Calculated properties

Hg2SnSe2Te (I4/mmm) was studied in PBEsol (remark: doubtful: it includes the strain energy of another functional's geometry), where its formation energy per atom equals -0.15 eV atom⁻¹.

As measured, YIn3 (Pm-3m) has a volume of 24.33 Å³/atom (diffraction). Within PBEsol, L12 YIn3 is found to have an atomic volume of 23.8 A^3/atom.

Measurements on CoAs2 (P21/c) find a band gap of 0.35 eV (thermal gap, approximate). clinosafflorite (CoAs2) was studied in r2SCAN+rVV10, where its computed Eg^dir equals 0.291 eV.

LaScP (I4/mmm) was studied in PBEsol, where its minimum optical phonon frequency ω_min at the Γ point (imaginary modes negative) equals 86.12 1/cm.

Within AM05, FeNi2 (Fd-3m) is found to have a density of states within about 0.2 eV of the Fermi energy of 1.250 states/eV per atom, a spin polarisation in the vicinity of the Fermi level of -67.43 %, a maximum site-projected spin moment of 2.829 μ_B and an energy per atom referenced to the Cmmm structure of 189.7 meV per atom.

RbKDy2S4 (C2/m) (-3% biaxial strain in the (001) plane) was studied in PBE, where its total magnetic moment per atom equals 1.25 μ_B/atom.

ZrMoSe4 (P-6m2) was studied in LDA, where its atomic volume equals 21.2 A^3/atom.

Within PET-OMat-S (machine-learned potential), RuMo (P-6m2) is found to have a formation energy per atom of 0.07 eV atom⁻¹.

gamma′-Fe4C was studied in PET-OMat-S (machine-learned potential) (remark: without LO-TO splitting), where its top zone-centre optical mode equals 656 1/cm.

In experiments on LaCrO3 (Pnma), the volume is 11.71 Å³/atom (diffraction). Within PBE, LaCrO3 (Pnma) (spins alternating (110) planes) is found to have an atomic volume of 11.9 A^3/atom.

Within r2SCAN, LaIr3Si2 (P6/mmm) is found to have a formation energy per atom of -1.01 eV atom⁻¹.

Within PBEsol, Nb3CrN4 (Imm2) (-1% biaxial strain in the (010) plane) is found to have an a of 2.860 Å, a b-axis lattice constant of 11.20 Å, a c of 4.925 Å, a density of 8.142 g/cm³, a nearest-neighbor distance averaged over all atoms of 2.128 Å and a shortest Nb–X distance (X in the first shell) of 2.131 Å.

In3GaAlP5 (Imm2) (+1.8% shear strain between [100] and [010]) was studied in r2SCAN, where its harmonic mean of the directional hole effective masses equals 0.238 m0, its elastic strain energy equals 0.660 meV per atom and its shear stress component equals 0.498 GPa.

A 2D slab of YCI was studied in r2SCAN, where its work function Φ equals 4.42 eV.

GaAlAs2 (P3m1) (-0.8% biaxial strain in the (0001) plane) was studied in PBE, where its elastic strain energy equals 1.489 meV per atom and its average in-plane stress (tensile positive) equals -1.249 GPa.

Within PBE+D3(BJ), Sn2SSe2Te (P3m1) is found to have a density of states within about 0.2 eV of the Fermi energy of 0.469 states/eV per atom.

Within PBEsol, YGaAl2N4 (Cm) is found to have a density of 4.486 g/cm³, a nearest-neighbor distance averaged over all atoms of 1.939 Å, an a of 12.03 Å, a b-axis lattice constant of 3.285 Å, a c of 5.680 Å and a cell angle beta (conventional cell) of 117.6 °.

Tl2TeCl6 (Fm-3m) was studied in LDA (remark: doubtful), where its harmonic mean of the directional hole effective masses equals 5.862 m0.

In the lab, Pd (Fm-3m) shows a transverse speed of sound of 1.958 km/s (298 K, quasi-isotropic) and a Debye temperature of 274 K (fcc). Within r2SCAN, Pd (Fm-3m) is found to have a transverse acoustic velocity vT in polycrystalline form of 1.902 km/s and a Debye temperature from elastic wave velocities of 260.0 K.

Au3VSe3S (R3m) was studied in RPBE (remark: doubtful: it includes the strain energy of another functional's geometry), where its formation energy per atom equals -0.26 eV atom⁻¹.

IrNiCuAl3 (Cmcm) was studied in PBEsol, where its formation energy per atom equals -0.44 eV atom⁻¹.

Within rigid-ion Morse (force field), rutile SnO2 (P42/mnm) (+1.6% biaxial strain in the (001) plane, other dimensions held) is found to have an elastic strain energy of 8.920 meV per atom and an average in-plane stress (tensile positive) of 7.165 GPa.

Within r2SCAN, K2GeF6 (P-3m1) (-1% uniaxial strain along [0001]) is found to have a computed Eg^dir of 7.069 eV.

Within PBE+D3, β-K2CO3 (remark: doubtful) is found to have a harmonic mean of the directional hole effective masses of 3.940 m0.

Within PBEsol, MgScGaO4 (R3m) is found to have an average electron effective mass of 0.41 m0.

Cs2AgMnF6 (Fm-3m) was studied in PBEsol, where its formation energy per atom equals -2.34 eV atom⁻¹.

BC2N (P2221) was studied in PBE, where its average electron effective mass equals 0.42 m0.

PbSbAsO6 (P312) (-1% biaxial strain in the (0001) plane) was studied in PBE, where its a equals 5.135 Å, its c equals 5.558 Å, its density equals 6.541 g/cm³, its nearest-neighbor distance averaged over all atoms equals 1.969 Å, its shortest Pb–X distance (X in the first shell) equals 2.580 Å and its d_max from Pb to its first coordination shell equals 2.580 Å.

Al4C2Ge (R3m) was studied in rev-vdW-DF2, where its formation energy per atom equals 0.08 eV atom⁻¹.

ordered Zr0.25Ti0.75Si2 (C222) (+2% uniaxial strain along [100]) was studied in r2SCAN+rVV10, where its density of states within about 0.4 eV of the Fermi energy equals 0.323 states/eV per atom.

B3N2Sb (P3m1) was studied in r2SCAN, where its density of states within about 0.2 eV of the Fermi energy equals 0.145 states/eV per atom.

Within PBEsol, Li2TaNbO6 (Amm2) (+0.75% biaxial strain in the (100) plane) is found to have an elastic strain energy of 0.320 meV per atom and an average in-plane stress (tensile positive) of 0.806 GPa.